At the SevenNet-l3i5 (machine-learned potential) level, LiAgTa2O6 in R3 shows a polycrystalline shear modulus in the Voigt-Reuss-Hill approximation of 55.26 GPa, a Hill Young's modulus EH of 141.2 GPa, an elastic stiffness coefficient c11 of 183.4 GPa, an elastic stiffness coefficient c12 of 55.78 GPa, an elastic stiffness coefficient c13 of 69.66 GPa and an elastic stiffness coefficient c33 of 197.1 GPa.

In the lab, AgCl (Fm-3m) shows a shear modulus of 7.1 GPa, a Young's modulus of 20 GPa, a C11 of 60 GPa (single crystal, 298 K), a C12 of 36.46 GPa (single crystal, 300 K) and a C44 of 6.25 GPa (single crystal, 293 K, ultrasonic). At the revPBE level, rock salt AgCl shows a polycrystalline shear modulus in the Voigt-Reuss-Hill approximation of 5.00 GPa, a Hill Young's modulus EH of 14.29 GPa, an elastic stiffness coefficient c11 of 37.09 GPa, an elastic stiffness coefficient c12 of 31.02 GPa and an elastic stiffness coefficient c44 of 7.00 GPa.

At the PET-OMat-S (machine-learned potential) level, Ni2InSb in Immm shows a polycrystalline shear modulus in the Voigt-Reuss-Hill approximation of 4.94 GPa, a Hill Young's modulus EH of 14.59 GPa, a ν_VRH of 0.477, a polycrystalline P-wave velocity of 3.508 km/s, a speed of sound (shear waves, polycrystal) of 0.741 km/s and an elastic Debye temperature θD of 99.37 K.

At the DFT-PBEsol level, zinc blende GeC in F-43m shows a polycrystalline shear modulus in the Voigt-Reuss-Hill approximation of 151.5 GPa, a Hill Young's modulus EH of 357.1 GPa, an energy difference ΔE with respect to the P3m1 phase of -0.47 meV atom⁻¹, a ν_VRH of 0.178 and an empirically predicted hardness HV of 22.87 GPa.

According to PET-OMAD-S+D3(BJ) (machine-learned potential), Mg2CdZnTe4 in P3m1 has a polycrystalline shear modulus in the Voigt-Reuss-Hill approximation of 12.80 GPa, a Hill Young's modulus EH of 34.92 GPa, an elastic stiffness coefficient c11 of 60.59 GPa, an elastic stiffness coefficient c12 of 36.51 GPa, an elastic stiffness coefficient c13 of 29.19 GPa and an elastic stiffness coefficient c33 of 73.59 GPa.

According to PET-OMat-S (machine-learned potential), CrPt3Si4 in R3 has a polycrystalline shear modulus in the Voigt-Reuss-Hill approximation of 46.12 GPa, a Hill Young's modulus EH of 127.8 GPa, an elastic stiffness coefficient c11 of 236.2 GPa, an elastic stiffness coefficient c12 of 163.3 GPa, an elastic stiffness coefficient c13 of 150.3 GPa and an elastic stiffness coefficient c33 of 286.2 GPa.

Measurements on SrTiO3 (Pm-3m) at ambient pressure find a shear modulus of 116.8 GPa, a Young's modulus of 285 GPa and a C11 of 318.1 GPa (single crystal, 293 K, ultrasonic). Measurements on SrTiO3 (cubic, Pm-3m) at ambient pressure find a C12 of 103 GPa (single crystal, 298 K, adiabatic) and a C44 of 121.5 GPa (single crystal, 298 K). According to DFT (r2SCAN), cubic SrTiO3 in Pm-3m (under 4.5 GPa pressure) has a polycrystalline shear modulus in the Voigt-Reuss-Hill approximation of 130.1 GPa, a Hill Young's modulus EH of 323.2 GPa, an elastic stiffness coefficient c11 of 389.5 GPa, an elastic stiffness coefficient c12 of 118.5 GPa and an elastic stiffness coefficient c44 of 126.7 GPa.

According to DFT-PBEsol, MgZn3S4 in P3m1 has a polycrystalline shear modulus in the Voigt-Reuss-Hill approximation of 27.53 GPa, a Hill Young's modulus EH of 73.31 GPa, an elastic stiffness coefficient c11 of 112.3 GPa, an elastic stiffness coefficient c12 of 55.72 GPa and an elastic stiffness coefficient c13 of 45.72 GPa.

According to Tersoff (force field), SiGe in Cm has a polycrystalline shear modulus in the Voigt-Reuss-Hill approximation of 56.06 GPa and a Hill Young's modulus EH of 138.2 GPa.

According to MACE-MPA-0 (machine-learned potential), RuCoAl2 in P4/mmm has a polycrystalline shear modulus in the Voigt-Reuss-Hill approximation of 116.0 GPa, a Hill Young's modulus EH of 287.8 GPa, an elastic stiffness coefficient c11 of 321.6 GPa, an elastic stiffness coefficient c12 of 119.9 GPa, an elastic stiffness coefficient c13 of 107.2 GPa and an elastic stiffness coefficient c33 of 348.9 GPa.

At the PET-MAD-S 1.6 (machine-learned potential) level, InGaAlP3 in P3m1 shows a polycrystalline shear modulus in the Voigt-Reuss-Hill approximation of 40.01 GPa, a Hill Young's modulus EH of 101.6 GPa, an elastic stiffness coefficient c11 of 133.7 GPa, an elastic stiffness coefficient c12 of 46.15 GPa, an elastic stiffness coefficient c13 of 38.25 GPa and an elastic stiffness coefficient c33 of 149.1 GPa.

According to PET-OMAD-S+D3(BJ) (machine-learned potential), As4P3Cl3 in Pc has a polycrystalline shear modulus in the Voigt-Reuss-Hill approximation of 8.49 GPa, a Hill Young's modulus EH of 18.70 GPa and a ν_VRH of 0.102.

At the SevenNet-0 (machine-learned potential) level, MgSn3 in Cmmm shows a polycrystalline shear modulus in the Voigt-Reuss-Hill approximation of 2.83 GPa, a Hill Young's modulus EH of 8.29 GPa, a ν_VRH of 0.466, a polycrystalline P-wave velocity of 2.712 km/s, a speed of sound (shear waves, polycrystal) of 0.685 km/s and an elastic Debye temperature θD of 78.37 K.

According to MACE-MPA-0 (machine-learned potential), L12 NbRu3 has a polycrystalline shear modulus in the Voigt-Reuss-Hill approximation of 98.32 GPa, a Hill Young's modulus EH of 260.5 GPa, an elastic stiffness coefficient c11 of 343.3 GPa, an elastic stiffness coefficient c12 of 200.2 GPa, an elastic stiffness coefficient c44 of 121.7 GPa and a ν_VRH of 0.325.

According to PET-OMat-S (machine-learned potential), ZnHgSeTe in R3m has a polycrystalline shear modulus in the Voigt-Reuss-Hill approximation of 16.59 GPa, a Hill Young's modulus EH of 43.83 GPa, an elastic stiffness coefficient c11 of 64.08 GPa, an elastic stiffness coefficient c12 of 27.94 GPa, an elastic stiffness coefficient c13 of 26.53 GPa and an elastic stiffness coefficient c33 of 78.71 GPa.

At the PET-OMat-S (machine-learned potential) level, Ge3Sn2SiN8 in Pm shows a polycrystalline shear modulus in the Voigt-Reuss-Hill approximation of 59.95 GPa, a Hill Young's modulus EH of 158.8 GPa, a ν_VRH of 0.325, an empirically predicted hardness HV of 9.052 GPa, a polycrystalline P-wave velocity of 6.698 km/s and a speed of sound (shear waves, polycrystal) of 3.411 km/s.